- GaAl<sub>7</sub>N<sub>4</sub>P<sub>4</sub> in Pm, under an applied pressure of 4 GPa: PBEsol mean atomic volume 14.5 Å³ per atom
- SbNiS3 in C2/m, at 3 GPa: r²SCAN+rVV10 mean atomic volume 18.5 Å³ per atom
- silver zinc tin sulfide in I-42m, ε<sub>biax</sub> = +1.5% in the (110) plane: optB88-vdW mean atomic volume 24.3 Å³ per atom
- ReSTe in R3m: PBE+D3(BJ) mean atomic volume 19.8 Å³ per atom; vs measured: ReSTe (F-43m): volume = 21.11 Å³/atom (296 K, diffraction)
- B<sub>4</sub>N<sub>3</sub>P in Cm: r²SCAN mean atomic volume 7.3 Å³ per atom
- GaInN<sub>2</sub> in P3m1, ε<sub>biax</sub> = -2.4% in the (0001) plane: MACE-MPA-0 (machine-learned potential) mean atomic volume 13.4 Å³ per atom
- antimony telluride in R-3m: PET-OMAD-S+D3(BJ) (machine-learned potential) mean atomic volume 29.6 Å³ per atom; vs measured: volume = 31.24 Å³/atom (diffraction)
- thallium bismuth telluride in R-3m: SevenNet-l3i5 (machine-learned potential) mean atomic volume 36.3 Å³ per atom
- CrNbSi in P-62m: WC mean atomic volume 13.8 Å³ per atom
- C<sub>2</sub>SiN<sub>4</sub> in Imma: PBEsol mean atomic volume 7.0 Å³ per atom
- NbZrCN in P4/mmm: CHGNet 0.3.0 (machine-learned potential) mean atomic volume 11.9 Å³ per atom
- sphalerite (zinc sulfide), ε<sub>biax</sub> = +2% in the (111) plane: WC mean atomic volume 20.3 Å³ per atom; vs measured: unstrained ZnS (F-43m): volume = 19.09 Å³/atom (diffraction)
- 2H-SiGe, -2.4% [0001] uniaxial strain: Tersoff (force field) mean atomic volume 21.0 Å³ per atom
- NiCoSe<sub>2</sub> in P-3m1, ε<sub>biax</sub> = +1% in the (0001) plane: PET-OMat-S (machine-learned potential) mean atomic volume 15.2 Å³ per atom
- Pd3Bi2Se2 in C2/m: PBEsol mean atomic volume 21.3 Å³ per atom
- Ba3B6Ge2O16 in P-1: PET-OMAD-S (machine-learned potential) mean atomic volume 11.8 Å³ per atom; vs measured: volume = 11.74 Å³/atom (293 K, diffraction)
- YH3 in Fm-3m, +1.2% biaxial strain in the (001) plane: PBEsol mean atomic volume 8.3 Å³ per atom; vs measured: unstrained YH3 (P-3c1): volume = 9.57 Å³/atom (diffraction)
- rhombohedral lanthanum gallate in R-3c, ε<sub>biax</sub> = +0.75% in the (0001) plane: PBEsol mean atomic volume 11.8 Å³ per atom; vs measured: unstrained LaGaO3 (R-3c): volume = 11.91 Å³/atom (diffraction)
- bismuth antimonide in R3m: LDA mean atomic volume 31.2 Å³ per atom
- InAlN<sub>2</sub> in P-4m2: PBE mean atomic volume 13.1 Å³ per atom
- Al<sub>5</sub>In<sub>2</sub> in I4/mmm: PBE mean atomic volume 19.8 Å³ per atom
- 4H-silicon carbide, ε<sub>biax</sub> = +0.8% in the (0001) plane: GFN1-xTB (tight binding) mean atomic volume 11.4 Å³ per atom; vs measured: unstrained SiC (27-layer polytype, R3m): volume = 10.34 Å³/atom (diffraction)
- GaB<sub>5</sub>N<sub>4</sub>P<sub>2</sub> in Cm: GFN1-xTB (tight binding) mean atomic volume 12.6 Å³ per atom
- indium phosphide, +0.8% [001] uniaxial strain: GFN1-xTB (tight binding) mean atomic volume 26.7 Å³ per atom; vs measured: unstrained InP (F-43m): volume = 25.03 Å³/atom (diffraction)
- AgCuSnBi in P3m1: PBEsol mean atomic volume 21.7 Å³ per atom
- ruthenium disulfide in Pnnm: SevenNet-l3i5 (machine-learned potential) mean atomic volume 15.4 Å³ per atom; vs measured: RuS2 (Pa-3): volume = 14.72 Å³/atom (diffraction)
- Hg<sub>3</sub>Cu in Fm-3m: MACE-MPA-0 (machine-learned potential) mean atomic volume 21.2 Å³ per atom
- ZrAl<sub>2</sub>SrO<sub>6</sub> in P4/mmm: r²SCAN mean atomic volume 10.0 Å³ per atom
- rock-salt yttrium monoselenide, under an applied pressure of 0.5 GPa: PBEsol mean atomic volume 22.9 Å³ per atom; vs measured: YSe (Fm-3m) at ambient pressure: volume = 23.76 Å³/atom (diffraction)
- GeSi<sub>3</sub>O<sub>8</sub> in P-4m2, under an applied pressure of 6 GPa: SevenNet-0 (machine-learned potential) mean atomic volume 17.5 Å³ per atom
- NiZr<sub>2</sub>P<sub>2</sub> in P6<sub>3</sub>/mmc: PBE mean atomic volume 16.1 Å³ per atom
- Sb2Se2Te in R-3m: r²SCAN+rVV10 mean atomic volume 28.9 Å³ per atom; vs measured: Sb2Se2Te (R3m): volume = 28.79 Å³/atom (diffraction)